{"compound": "Ti3Ru", "space_group": "Immm", "system": "-2% isotropic strain within the (001) plane", "method": "PBEsol+DMFT", "long-time d-shell moment in the paramagnet (maximum over sites) [μ_B]": 0.180, "instantaneous d-shell moment (maximum over sites) [μ_B]": 1.649, "m*/m_band": 1.186}
{"compound": "Cs2KInCl6", "space_group": "R-3", "method": "vdW-DF3-opt1", "atomic volume [Å^3/atom]": 31}
{"compound": "Cu2HgSnS4", "space_group": "I-42m", "system": "[110] axis strained uniaxially by +2%", "method": "PET-OMat-S (machine-learned potential)", "lowest optical-branch frequency at the BZ center (negative for an imaginary mode) [cm⁻¹]": 42.81}
{"compound": "K2AgSb", "space_group": "Cmcm", "method": "B3PW91", "atomic volume [Å^3/atom]": 35, "measured": "K2AgSb (C2221): volume = 33.97 Å³/atom (diffraction)"}